## TiPdNiAu (I-4m2)
r²SCAN results
volume: 14.4 Å³ per atom

## Cu₂Au₂Ag (C2/c), (001)-plane biaxial strain: -0.75%
PET-OMat-S (machine-learned potential) results
volume: 15.5 Å³ per atom

## Ta₄NiCo (I422)
LDA results
volume: 14.8 Å³ per atom

## magnesite (MgCO₃), external pressure of 15 GPa
r²SCAN results
volume: 8.3 Å³ per atom
experiment: MgCO3 (R-3c) at ambient pressure: volume = 9.31 Å³/atom (diffraction)